Simulation summary

Crystal	Symmetry	Method	Remark	Result	experimental value
trigonal ordered In0.5Ga0.5P	P3m1	GGA-PBE	-	Hill shear modulus 37.83 GPa; Young's modulus (Voigt–Reuss–Hill average) 95.11 GPa; second-order elastic constant C11 117.3 GPa; second-order elastic constant C12 41.85 GPa; second-order elastic constant C13 31.00 GPa	-
zinc-blende CuCl	F-43m	GGA-PBEsol	doubtful	Hill shear modulus 10.31 GPa; Young's modulus (Voigt–Reuss–Hill average) 29.43 GPa; second-order elastic constant C11 75.34 GPa; second-order elastic constant C12 63.44 GPa; second-order elastic constant C44 14.89 GPa; Hill-averaged Poisson ratio 0.427	shear modulus 8.78 GPa (zincblende, Hill average from single-crystal stiffnesses, ultrasonic pulse), Young's modulus 24.8 GPa, C11 47 GPa (sphalerite, 300 K), C12 36.3 GPa (sphalerite), C44 14.5 GPa (sphalerite, 300 K), Poisson's ratio 0.396 (zincblende, Hill average from single-crystal stiffnesses, ultrasonic pulse)
Ru2IrCo	P3m1	MACE-MPA-0 (machine-learned potential)	-	Hill shear modulus 168.9 GPa; Young's modulus (Voigt–Reuss–Hill average) 428.8 GPa; second-order elastic constant C11 603.5 GPa; second-order elastic constant C12 206.0 GPa; second-order elastic constant C13 170.7 GPa; second-order elastic constant C33 504.5 GPa	-
monoclinic ordered Mg0.5Zn0.5TiO3	C2/c	SevenNet-l3i5 (machine-learned potential)	-	Hill shear modulus 27.44 GPa; Young's modulus (Voigt–Reuss–Hill average) 70.45 GPa; Hill-averaged Poisson ratio 0.284; polycrystalline longitudinal sound velocity 5.065 km/s; S-wave velocity of the polycrystalline material 2.783 km/s; Debye temperature ΘD from the average sound velocity 390.9 K	-
tetragonal TiCuInAl	P4mm	PET-OMat-S (machine-learned potential)	-	Hill shear modulus 51.25 GPa; Young's modulus (Voigt–Reuss–Hill average) 131.5 GPa; second-order elastic constant C11 163.0 GPa; second-order elastic constant C12 65.55 GPa; second-order elastic constant C13 76.19 GPa; second-order elastic constant C33 147.4 GPa	-
tetragonal Ba2PTaO6	P4/mmm	SevenNet-0 (machine-learned potential)	doubtful: it relaxed to a cell whose proportions differ from the given one's by over 8%	Hill shear modulus 51.33 GPa; Young's modulus (Voigt–Reuss–Hill average) 130.8 GPa; second-order elastic constant C11 238.3 GPa; second-order elastic constant C12 82.83 GPa; second-order elastic constant C13 69.64 GPa; second-order elastic constant C33 82.98 GPa	-
Cu	Fm-3m	PET-OMAD-S (machine-learned potential)	-	Hill shear modulus 51.66 GPa; Young's modulus (Voigt–Reuss–Hill average) 139.2 GPa; second-order elastic constant C11 185.4 GPa; second-order elastic constant C12 135.5 GPa; second-order elastic constant C44 83.79 GPa	shear modulus 47 GPa (298 K), Young's modulus 117 GPa (fcc), C11 168.4 GPa (single crystal, 300 K), C12 121.4 GPa (single crystal, 300 K), C44 75 GPa (single crystal, 300 K)
ScIn2AlN4	P-42m	r²SCAN	-	Hill shear modulus 62.39 GPa; Young's modulus (Voigt–Reuss–Hill average) 165.3 GPa; second-order elastic constant C11 214.2 GPa; second-order elastic constant C12 132.8 GPa; second-order elastic constant C13 133.4 GPa	-